Simulation summary

According to HSE06, S substituting for Br (1-fold site) in titanium tetrabromide (TiBr4) in C2/c (x_S = 12.5%) has a calculated gap between filled and empty levels of 1.072 eV, a net spin moment of the cell of 1 μB and a largest spin moment on one atom of 0.317 μB. According to LDA, Te substituting for Cl in indium(I) chloride (InCl) in Cmcm (1-in-12 replacement) has a calculated gap between filled and empty levels of 0.000 eV. According to LDA, Zr substituting for Sn in TiSnS3Se in P3m1 (1 in 4) has a calculated gap between filled and empty levels of 0.000 eV. At the GGA-PBEsol level, a neutral As-on-P antisite defect in ordered InP0.25As0.75 in I-42m (calculated in a cell of 32 atoms) shows a calculated gap between filled and empty levels of 0.000 eV. According to GGA-PBEsol, a neutral vacancy on the N sublattice in In4PN3 in P-43m (calculated in a cell of 32 atoms) (remark: doubtful: the moment doesn't fit the electron count, so bands are partly filled on this k-mesh) has a calculated gap between filled and empty levels of 0.000 eV. At the r2SCAN+rVV10 level, Tl substituting for Sn in SnPb2Se3 in P-1 (1-in-4 replacement) shows a calculated gap between filled and empty levels of 0.000 eV. At the r²SCAN level, In substituting for Si in wurtzite SiGe in P63mc (12.5% In) shows a calculated gap between filled and empty levels of 0.000 eV. At the GGA-PBE level, a neutral vacancy on the Bi sublattice (site 1 of 2) in AlFeBi2O6 in R3 (calculated in a cell of 30 atoms) shows a calculated gap between filled and empty levels of 0.000 eV. According to LDA, Sn substituting for Sb in trigonal GST (x_Sn = 12.5%) has a calculated gap between filled and empty levels of 0.000 eV. At the GGA-PBEsol level, a neutral vacancy on the Co sublattice (site 1 of 2) in Co3LiO6 in C2/m (calculated in a cell of 30 atoms) shows a calculated gap between filled and empty levels of 0.000 eV. At the PBE+D3(BJ) level, a neutral vacancy on the Se sublattice (site 4 of 4) in MoSSe in P3m1 (calculated in a cell of 36 atoms) shows a calculated gap between filled and empty levels of 0.187 eV and a calculated widest gap near the Fermi level of 0.205 eV. Measurements on MoSSe (P3m1) find an optical gap of 1.78 eV (film, 1 layer, 0 K, photoluminescence of the neutral exciton). At the GGA-PBE level, ordered BSi6.5Sn7.5 in P1 (intermediate defect pair) shows a calculated gap between filled and empty levels of 0.000 eV. According to rev-vdW-DF2, P substituting for Se (site 5 of 5) in ordered MoS0.75Se1.25 in P3m1 (x_P = 20%) has a calculated gap between filled and empty levels of 0.000 eV. At the LDA level, As substituting for S (site 1 of 2) in Ag3CsS2 in C2/m (1-in-12 replacement) shows a calculated gap between filled and empty levels of 0.000 eV. At the PBE0@PBE level, a neutral Ge vacancy in alpha-quartz GeO2 in P3121 (27-atom cell) shows a calculated gap between filled and empty levels of 1.507 eV, a net spin moment of the cell of 4 μB and a largest spin moment on one atom of 0.609 μB. At the GGA-PBE level, Ga4P3N in Amm2 shows a calculated gap between filled and empty levels of 0.000 eV. According to LDA, a neutral Te-on-Pb antisite defect (site 2 of 4) in CdPb4STe4 in Cm (calculated in a cell of 30 atoms) has a calculated gap between filled and empty levels of 0.122 eV. At the PBE+D3(BJ) level, a neutral vacancy on the In sublattice in indium monotelluride (InTe) in P63/mmc (calculated in a cell of 32 atoms) (remark: doubtful: the moment doesn't fit the electron count, so bands are partly filled on this k-mesh) shows a calculated gap between filled and empty levels of 0.000 eV. At the PBE0 level, N substituting for O (next to 2 Nb) in K2SbNbO6 in Amm2 (x_N = 8.33%) (remark: doubtful: the k-mesh, or the interpolation on it, may be too coarse) shows a calculated gap between filled and empty levels of 0.000 eV. According to PBE0, Cl substituting for O (site 2 of 2) in Ti3Sr2BaO9 in P-3m1 (1-in-18 replacement) has a calculated gap between filled and empty levels of 0.000 eV. At the HSE06 level, In substituting for Mo (next to 6 Se) in ordered MoS0.5Se1.5 in P3m1 (12.5% In-doped, under -0.75% (0001) epitaxial strain) (remark: doubtful: the step to a band edge, which was taken from another method's bands, may not hold here) shows a calculated gap between filled and empty levels of 0.000 eV. According to PW91, a neutral native As interstitial in InAlAsBi in Pm (calculated in a cell of 32 atoms) has a calculated gap between filled and empty levels of 0.000 eV. At the HSE03 level, laitakarite (Bi4Se3) (remark: doubtful: the step to a band edge, which was taken from another method's bands, may not hold here) shows a calculated gap between filled and empty levels of 0.141 eV. At the GGA-PBE level, a neutral Cu-on-Ag antisite defect (site 2 of 3) in Ag7CuO4 in R-3m (calculated in a cell of 24 atoms) shows a calculated gap between filled and empty levels of 0.034 eV.